DFT results

[HSE] AgCu2NbSe4 (P-42m): ΔH_f = -0.63 eV atom⁻¹
[r²SCAN] Sr4NiZn3 (Pmm2): ΔH_f = -0.14 eV atom⁻¹
[r2SCAN+U] CdCoP2O7 (C2): ΔH_f = -2.18 eV atom⁻¹
[r²SCAN] KLiS (P4/nmm): ΔH_f = -1.43 eV atom⁻¹
[r²SCAN] TlHfTe2 (P-3m1): ΔH_f = -0.74 eV atom⁻¹
[r²SCAN] Ni13Zn3 (Im-3m): ΔH_f = -0.08 eV atom⁻¹
[r²SCAN] Ba3LaO4 (C2/m): ΔH_f = -2.86 eV atom⁻¹
[r²SCAN] U2Co2In (P4/mbm): ΔH_f = -0.07 eV atom⁻¹
[HSE] NaMnF4 (P21/c): ΔH_f = -2.85 eV atom⁻¹
[optB86b-vdW] Bi3InS6 (R3m): ΔH_f = -0.45 eV atom⁻¹
[r²SCAN] Sc12Co6Al (Im-3): ΔH_f = -0.19 eV atom⁻¹
[r²SCAN] Mg2NbN3 (Cmc21): ΔH_f = -1.20 eV atom⁻¹
[rev-vdW-DF2] ThRu2Ge2 (I4/mmm): ΔH_f = -0.67 eV atom⁻¹
[r²SCAN] Li4MnSn2Se7 (Cc): ΔH_f = -0.97 eV atom⁻¹
[r2SCAN+rVV10] 1T-GeTe2 (P-3m1): ΔH_f = 0.08 eV atom⁻¹
[r²SCAN] Zr3TaN2 (P4/nmm): ΔH_f = -1.29 eV atom⁻¹
[r²SCAN] cubic Pb2MgTeO6: ΔH_f = -1.61 eV atom⁻¹
[r²SCAN] CuAl3Sb2Te2 (P-4m2): ΔH_f = -0.34 eV atom⁻¹
[r²SCAN] B20 ReSi: ΔH_f = -0.29 eV atom⁻¹ [experiment: formation enthalpy -42.6 kJ/mol (298 K)]
[r²SCAN] pyrochlore-type La2Zr2O7: ΔH_f = -3.80 eV atom⁻¹ [experiment: formation enthalpy -4102 kJ/mol (powder, 298 K, high-temperature oxide melt drop solution calorimetry)]
[r²SCAN] Ca2Sc2Pb2O (I4/mmm): ΔH_f = -1.48 eV atom⁻¹
[r²SCAN] CeIrAl4Si2 (P4/mmm): ΔH_f = -0.70 eV atom⁻¹
[r2SCAN+rVV10] K2SnO2 (P-1): ΔH_f = -1.60 eV atom⁻¹
[r²SCAN] Tl3Ca4O9 (C2/m): ΔH_f = -1.94 eV atom⁻¹